When HfVS4 (P-3m1) is calculated with HSE06+D3(BJ), the magnetic moment is 0.2 μB/atom.

When ordered Pb₂ZnSe₂.₅Te₀.₅ (P3m1) is calculated with PBE0, the volume is 34 Å³/atom.

When Ba₂TlNbO₆ (C2/m) is calculated with mTASK (remark: doubtful), the hole mass (harmonic mean over directions) is 0.640 m_e.

Measurements on unstrained Sb2Te3 (rhombohedral, R-3m) find a band gap of 0.3 eV. When tellurantimony (Sb₂Te₃) (+3.6% shear strain between [11-20] and [1-100]) is calculated with M06-SX, the calculated band gap is 0.4 eV.

We ran OFR2 on SrAg₂Pb₂ (P4/nmm) and found that its volume is 27 Å³/atom.

When InGaAl₄As₄P₂ (Cm) is calculated with PBEsol, the onset of strong absorption (10 per μm) is 2.439 eV, the reflectance at 589 nm is 34.74 %, the refractive index at 589 nm is 3.860, the extinction coefficient at 589 nm is 0.203, the refractive index at 193 nm is 1.136 and the extinction coefficient at 193 nm is 2.579.

When tetragonal Mo₂N (+3.6% shear strain between [110] and [001]) is calculated with rMGGAC, the density of states within about 0.2 eV of the Fermi level is 0.659 states/eV per atom.

Experimentally, CH6BF4N3 (R3m) at ambient pressure has a volume of 9.73 Å³/atom (diffraction). We ran rVV10 on CH6BF4N3 (R3m) (at 2 GPa) and found that its volume is 8 Å³/atom.

When K2NiF4-type Ba₂SnO₄ (+2% uniaxial strain along [110]) is calculated with r2SCANh, the calculated band gap is 4.2 eV.

When PrAg₃Sb₂ (P3̄m1) is calculated with r²SCAN, the magnetic moment is 0.4 μB/atom.

When MgCdCo2Te4 (I-4m2) is calculated with PBEsol, the formation energy is -0.1 eV/atom.

When Co₃PtNi₂ (P2/m) is calculated with PET-OMat-S (machine-learned potential), the shear modulus (Hill average) is 96.63 GPa, the Young's modulus (Hill average) is 244.6 GPa, the Poisson's ratio (Hill average) is 0.266, the longitudinal speed of sound in a polycrystal is 5.139 km/s, the transverse speed of sound in a polycrystal is 2.903 km/s and the elastic Debye temperature is 422.1 K.